Computed values

Crystal; Space group; Case; Theory; Volume [Å³/atom]; lab value
Al2Ni4IrRuC; P4mm; 1 + 1 superlattice; PET-OMat-S (machine-learned potential); 11.8; -
CdBaSb2; P4/nmm; -; r²SCAN; 32.5; -
Au2Li; Fd-3m; -; r²SCAN; 19.2; -
IrGeP; Pmn2_1; -; r²SCAN; 15.9; -
CrLuO4; I4_1/amd; -; SevenNet-l3i5 (machine-learned potential); 12.9; volume 12.71 Å³/atom (diffraction)
InCu3; Pmmn; -; PET-OMAD-S (machine-learned potential); 13.7; -
Mo2CrTiC2N2; P3m1; 1 + 1 superlattice; PET-OMat-S (machine-learned potential); 9.7; -
Bi2Yb4O; I4/mmm; -; SevenNet-l3i5 (machine-learned potential); 25.6; -
SnIn; P-6m2; 3 + 3 superlattice; HSE; 26.8; -
Nb2LuYO8; C2; 1 + 1 superlattice; r²SCAN; 12.1; -
BaHOBr; P63mc; -; optPBE-vdW; 24.1; -
Pd3Ni3Co2Fe2; Pc; 2 + 2 superlattice; SevenNet-l3i5 (machine-learned potential); 12.6; -